Computed values

compound & space group & system & measured & method & calculated energy band gap [eV] \\
\hline
Ta$_{4}$AgY$_{11}$O$_{28}$ & P2, monoclinic & - & - & r2SCANh & 1.43 \\
Al$_{7}$Sb$_{2}$Te$_{8}$ & C2, monoclinic & - & - & HSE06 & 2.48 \\
Sr3Zn2As2S2 & R-3m & - & - & HSE06 & 1.43 \\
Zr$_{6}$O$_{2}$N & P$\bar{3}$1m, trigonal & - & - & r2SCAN & 0.00 \\
Sn$_{6}$InCd$_{6}$Ag$_{14}$GdTe$_{14}$Se$_{14}$ & C2, monoclinic & - & - & HSE06 & 0.65 \\
LaOI & R$\bar{3}$m, rhombohedral & - & LaOI (P4/nmm): band gap 4.82 eV (powder, diffuse reflectance) & HSE06 & 3.36 \\
Ta$_{3}$InCdHgTl$_{2}$O$_{14}$ & C2/c, monoclinic & - & - & PBEsol & 0.83 \\
Co$_{3}$FeC$_{2}$ & Pm, monoclinic & - & - & r2SCAN & 0.00 \\
Zr$_{15}$Hf$_{5}$O$_{37}$S & P1, triclinic & - & - & r2SCANh & 2.12 \\
Ni$_{4}$Ta$_{3}$Si$_{4}$ & Immm, orthorhombic & - & - & r2SCAN & 0.00 \\
SrS$_{2}$ & Pa$\bar{3}$, cubic & - & SrS2 (C2/c): band gap 2.47 eV (nanostructure, diffuse reflectance) & HSE06 & 3.61 \\
Cd$_{11}$Si$_{4}$O$_{18}$F$_{2}$ & P4mm, tetragonal & - & - & an optimally tuned hybrid with spin-orbit coupling & 3.69 \\
Hf11MoN16 & P-4 & start: HSE06 & - & GW (G₀W₀@HSE06) & 0.70 \\
RhSi & P2$_{1}$/c, monoclinic & - & - & HSE06 & 0.00 \\
NaSr$_{4}$GdYAlB$_{6}$O$_{18}$ & P1, triclinic & - & - & HSE06 & 6.72 \\
NiMn & I4$_{1}$/amd, tetragonal & - & NiMn (L1_0, P4/mmm): band gap 0 eV (a metal, no gap) & r2SCAN & 0.00 \\
Ag$_{2}$GeS$_{3}$ & P2$_{1}$/c, monoclinic & - & Ag2GeS3 (Cmc21): optical gap 2.04 eV (extrapolated as for an indirect gap, at an unstated temperature, by diffuse reflectance, on a polycrystalline sample) & r2SCAN+rVV10 & 1.33 \\
HgIn31O48 & P-1 & - & - & HSE06 & 1.29 \\
TaSe$_{2}$ & P$\bar{6}$2c, hexagonal & - & TaSe2 (phase not stated): band gap 0 eV (a metal, no gap) & r2SCAN+rVV10 & 0.00 \\
Ca2As2O7 & P21 & - & - & r2SCAN & 4.44 \\
Cu$_{5}$CsO$_{3}$ & R$\bar{3}$m, rhombohedral & - & - & r2SCAN+U+rVV10 & 1.62 \\
Al$_{22}$ZnZrAs$_{24}$ & P3m1, trigonal & - & - & r2SCAN & 0.95 \\
Ba23HfN8F24 & Cm & - & - & r2SCANh & 1.32 \\
Mg3ZnO4 & Pm-3m & - & - & r2SCAN+rVV10 & 3.05 \\